When Ca3SnSe4 (space group Cmmm, no. 65) is calculated with r²SCAN+rVV10, the ρ is 4.37 g/cc, the decomposition energy ΔE_d (compound minus competing phases) is 39 meV atom⁻¹ and the cohesive energy per atom is 4.44 eV/atom.
We ran r²SCAN+U on the (100) face of CuVO2 (space group C2/m, no. 12) (on: cation) and found that its CO adsorption energy (ΔE_ads) at a cationic metal or metalloid center is -0.69 eV, its H2O adsorption energy (ΔE_ads) at a cationic metal or metalloid center is -0.79 eV and its E_ads(CO) − E_ads(H2O) on a metal or metalloid ion is 0.09 eV.
We ran r2SCAN on B3S4F (space group P3121) and found that its heat of formation is -0.89 eV/atom.
We ran RPA, on RPBE's structures on the (10-11) surface of LaPd3Au2 (space group P6/mmm) and found that its ΔE_H* (RPA) is -0.52 eV, its RPA adsorption energy of CO is -1.13 eV and its E_ads(H) − E_ads(CO) (RPA) is 0.61 eV.
When In19AlSb4As16 (space group P1, no. 1) is calculated with the study of doping limits (r²SCAN, against HSE06's band edges), the E_F − E_V at the p-type doping limit is -0.56 eV and the n-type pinning energy below the CBM is -1.03 eV.
We ran r²SCAN+D4 on Ga2SbSe (space group P-3m1, no. 164) and found that its volume per atom is 26.9 Å³ per atom.
When TlPSeS2 (space group Immm) is calculated with G₀W₀@r²SCAN (with r²SCAN's spin-orbit coupling added), the calculated E_g^dir (G0W0+SOC) is 2.54 eV and the calculated difference between the direct and fundamental band gaps (G0W0+SOC) is 0.01 eV.
Experimentally, UAl3 (Pm-3m) has a volume of 19.23 Å³/atom (diffraction). When UAl3 (space group P63/mmc) is calculated with r2SCAN, the volume per atom is 19.7 Å³ per atom.
We ran HSE06 on Ba12Sr4Ca7Mo8O45(BO3) (space group P1, no. 1) and found that its calculated bandgap is 1.36 eV.
When Zr6TlAl6C9Sb2 (space group P-3m1) is calculated with r²SCAN+rVV10, the heat of formation is -0.61 eV/atom.
We ran r2SCAN on CaAg4W3O12 (space group P2/c) and found that its area-averaged γ of the equilibrium crystal shape (ECS) is 0.55 J m-2, its surface area fraction of the dominant form on the equilibrium crystal shape is 17 %, its flatness of the Wulff polyhedron is 1.13, its elongation of the equilibrium crystal shape is 1.27, its degree of sphericity of the equilibrium crystal habit is 0.93 and its ΔE_f (5 nm particle) is -1.770 eV/atom.
We ran r2SCAN on the (112) surface of YNiSn3 (space group I4/mmm) (no spin) and found that its vacuum work function is 3.85 eV.
When stannite CZGS is calculated with r2SCAN, the modulus of rigidity (G) is 37 GPa and the Young's modulus is 97 GPa.
When KY2AuO5 (space group P4/mbm) is calculated with HSE06, the calculated bandgap is 3.06 eV.
When Al2Cr3N6 (space group P6_322, no. 182) is calculated with r2SCAN, the ρ is 5.29 g/cc, the decomposition energy ΔE_d (compound minus competing phases) is 259 meV atom⁻¹ and the cohesive energy per atom is 5.02 eV/atom.
When Ti8IrTaO20 (space group I-4, no. 82) is calculated with r2SCAN, the modulus of rigidity (G) is 58 GPa and the Young's modulus is 158 GPa.
Experiment gives GeS (Pnma) a smallest direct gap of 1.6 eV (single crystal, room-temperature absorption). When germanium monosulfide (GeS) (space group Pm, no. 6) is calculated with r²SCAN+rVV10, the calculated direct gap E_g^dir is 0.99 eV.
When the (10-17) surface of BaYS2 (space group R-3m) is calculated with PBEsol, the vacuum work function is 1.77 eV.
We ran r2SCAN on SrAgGa6 (space group P4/mmm, no. 123) and found that its modulus of rigidity (G) is 24 GPa and its Young's modulus is 64 GPa.
When KLiBa2Th4N3F13 (space group Cmmm, no. 65) is calculated with r²SCAN+rVV10, the calculated bandgap is 3.67 eV.
We ran PBEsol on RbYTi2O6 (space group P4/mmm, no. 123) and found that its calculated bandgap is 2.74 eV.
We ran r2SCAN on Ni5Al6 (space group Cmcm, no. 63) and found that its heat of formation is -0.66 eV/atom.
When the (0001) surface of YCuTe2 (space group P-3m1) is calculated with r²SCAN+rVV10, the ionization potential (IP) is 5.73 eV.
When SrMgHf2O6 (space group P4_2/nmc, no. 137) is calculated with HSE06, the calculated bandgap is 6.04 eV.